DFT-PBE run on Ge3Si3N8 [P-6], +1% uniaxial strain along [0001] finished: volume = 11.8 Å³ per atom
DFT-PBE run on intermetallic Mn6Pt5Cu [Pmmm], under biaxial strain of -1.6% in the (010) plane finished: volume = 14.7 Å³ per atom
vdW-DF run on germanium difluoride [Pnma], +1.5% [010] uniaxial strain finished: mean electron effective mass = 1.06 electron masses
DFT-r2SCAN run on Zn6SeS2Te3 [P31m] finished: formation energy = -0.69 eV per atom
MACE-MPA-0 (machine-learned potential) run on BiInPBr, 2D form, ε_biax = +4% in plane finished: lowest optical phonon at the zone centre (negative if imaginary) = 45.64 cm⁻¹
PET-MAD-S 1.6 (machine-learned potential) run on hafnium molybdenum nitride HfMoN2 [P-6m2], under biaxial strain of -2% in the (0001) plane finished: volume = 10.3 Å³ per atom
PBE+D3 run on monoclinic indium monoselenide [C2/m] (remark: without LO-TO splitting) finished: highest zone-center phonon frequency = 213 cm⁻¹ [experimental value: InSe (gamma (layered), R3m): highest zone-centre phonon = 227 cm⁻¹ (Raman)]
DFT-PBE run on indium gallium aluminum antimonide InGaAl2Sb4 [Pmm2], at 4 GPa finished: hole mass (harmonic mean over directions) = 0.135 m_e
HSE06@PBE run on cubic barium zirconate, +2.4% [111] uniaxial strain finished: calculated band gap = 4.90 eV [experimental value: unstrained BaZrO3 (cubic perovskite, Pm-3m): band gap = 4.74 eV (UV-visible transmittance)]
DFT-PBEsol run on strontium gallium niobium oxide Sr3GaNbO7 [I4mm], under biaxial strain of -1% in the (001) plane finished: strain normal to the (001) plane = 1.270 %
DFT-r2SCAN run on Ti3HfCN3 [Amm2], +0.75% biaxial strain in the (100) plane finished: density of states within about 0.2 eV of the Fermi level = 0.369 states/eV per atom
DFT-r2SCAN run on cesium zinc bromide Cs3ZnBr5 [I4/mcm], under biaxial strain of -1.5% in the (001) plane finished: mean electron effective mass = 0.41 electron masses
PBEsol+D3 run on BiSrO2I [Cmcm] finished: mean electron effective mass = 0.53 electron masses
DFT-PBEsol run on Na2TaNbO6 [P4/m] finished: mean electron effective mass = 0.41 electron masses
DFT (LDA) run on Ge2Si5C5 [P3m1], at 2 GPa finished: density of states within about 0.4 eV of the Fermi level = 0.208 states/eV per atom
DFT (LDA) run on ordered InAs0.5Sb0.5 [P3m1] (remark: doubtful: it includes the strain energy of another functional's geometry) finished: formation energy = -0.11 eV per atom